DFT results

DFT (PBE) run on Pb6SnGeI16, freestanding sheet finished: E_vac − E_CBM = 3.88 eV
DFT (r2SCAN) run on Tl5RbCl5Br [Pmmm], neutral Cl vacancy (site 1 of 3), 24-atom cell, from the pure elements (remark: doubtful: it includes the strain energy of another functional's geometry) finished: E_f = 3.63 eV
PBE+D3 run on B1 barium telluride(110) surface, 10.0 Å thick film finished: E_surf = 0.64 J m-2
DFT (PBE) run on rutile VO2 [P42/mnm], neutral V vacancy, 24-atom cell, O-rich finished: E_f = -2.69 eV
DFT (PBEsol) run on marcasite iron(II) disulfide [Pnnm, No. 58], As_S defect, 1/16 substitution (remark: doubtful: the moment doesn't fit the electron count, so bands are partly filled on this k-mesh) finished: calculated largest E_g near the Fermi energy = 0.596 eV, calculated E_gap (HOMO-LUMO) = 0.000 eV
DFT (PBEsol) run on MnFe2Co2 [Imm2], Ir substituting for Co (next to 3 Co, 5 Fe and 4 Mn), 1 in 14 (remark: doubtful) finished: lattice parameter along the a axis = 2.445 Å, unit-cell edge length b = 3.475 Å, c lattice constant = 12.31 Å, doped-site bond distance d_avg, averaged over the 12 nearest neighbours = 2.505 Å, volumetric strain based on volume per atom = 2.668 %
r2SCAN+D3(BJ) run on gamma-GaSe [R3m] finished: calculated smallest valence-to-conduction band gap at the same k-point = 1.290 eV; vs expt.: band gap 2.0 eV
PBE+D4 run on rhombohedral gallium(II) sulfide [R-3m, No. 166], freestanding sheet, 3 layers thick finished: hole effective mass m_h* harmonically averaged over directions = 4.589 mₑ
DFT (PBE) run on tetragonal ordered Sc0.5In0.5N(110) surface [P4/mmm, No. 123], 9.1 Å thick film finished: E_vac − E_CBM = 3.65 eV
DFT (r2SCAN) run on TiCoBi [F-43m], (110) surface, 8.4 Å film finished: ionization potential (IP) = 4.30 eV
AM05 run on hexagonal Mg2Sc [P6_3/mmc, No. 194] (remark: doubtful: it includes the strain energy of another functional's geometry) finished: ΔH_f = 0.03 eV per atom
revPBE run on tetragonal Si2CGe [P-4m2, No. 115], Ga_Si defect, x_Ga = 6.25% finished: average DOS within approximately ±0.4 eV of the Fermi level = 0.158 states/eV per atom
DFT (PBEsol) run on trigonal ordered Ga0.75Al0.25Sb(11-20) surface [P3m1, No. 156], 4.3 Å thick film finished: mean nearest-neighbour (NN) spacing = 2.602 Å, film thickness (nucleus to nucleus) = 2.766 Å, min. internuclear distance = 2.597 Å
DFT (r2SCAN) run on rhombohedral indium(III) oxide [R3m, No. 160], neutral V_O defect (site 3 of 3), 35-atom host supercell finished: average outward relaxation of the first-neighbor shell around the defect = 0.123 Å, greatest distance moved by any host atom = 0.265 Å
WC run on HfSnS3Se, sheet (remark: doubtful: it includes the strain energy of another functional's geometry) finished: mixing energy relative to isostructural Sn2S3Se and Hf2S3Se sheets = 60.42 meV atom⁻¹
PET-OMat-S (machine-learned potential) run on monoclinic PtSeTe [Cm, No. 8], Br_Te defect (site 1 of 3), 1/9 substitution finished: energy of substitution = 0.27 eV
DFT-LDA run on Rb3CuO2 [P21/c], neutral O vacancy (7-fold site), 24-atom cell finished: calculated largest E_g near the Fermi energy = 1.046 eV, calculated E_gap (HOMO-LUMO) = 1.046 eV
DFT (PBEsol) run on trigonal Al3PAs2 [P3m1, No. 156] finished: calculated largest E_g near the Fermi energy = 1.206 eV, calculated E_gap (HOMO-LUMO) = 1.206 eV
SevenNet-0 (machine-learned potential) run on monoclinic HfZrTa2O8 [Pm, No. 6], neutral V_Ta defect (site 1 of 2), relative to the pure elements, supercell of 24 atoms finished: E_f = 2.08 eV
DFT (PBE) run on orthorhombic Al2InGa2P5 [Imm2, No. 44] finished: hole effective mass m_h* harmonically averaged over directions = 0.255 mₑ, polycrystalline shear modulus in the Voigt-Reuss-Hill approximation = 44.26 GPa, E_VRH = 111.0 GPa, highest zone-center phonon frequency of the computed cell = 446.0 cm⁻¹, alloy formation enthalpy from the I-4m2 parent compounds In3Ga2P5 and Al3Ga2P5 = 5.703 meV atom⁻¹
DFT (PBEsol) run on monoclinic Ru3Co(001) surface [C2/m, No. 12], 9.1 Å thick film finished: mean nearest-neighbour (NN) spacing = 2.532 Å, film thickness (nucleus to nucleus) = 7.442 Å, min. internuclear distance = 2.515 Å
RPBE run on cubic palladium diselenide(001) surface, 9.4 Å thick film (remark: doubtful: it includes the strain energy of another functional's geometry) finished: E_surf = 0.01 J m-2
PBEsol+D3(BJ) run on MgZnO2 [P4/mmm], (110) surface, 12.7 Å film finished: E_surf = 1.55 J m-2
DFT (PBE) run on tetragonal Li2GaPTe(110) surface [P4/mmm, No. 123], 7.7 Å thick film finished: mean nearest-neighbour (NN) spacing = 2.550 Å, film thickness (nucleus to nucleus) = 5.613 Å, min. internuclear distance = 2.377 Å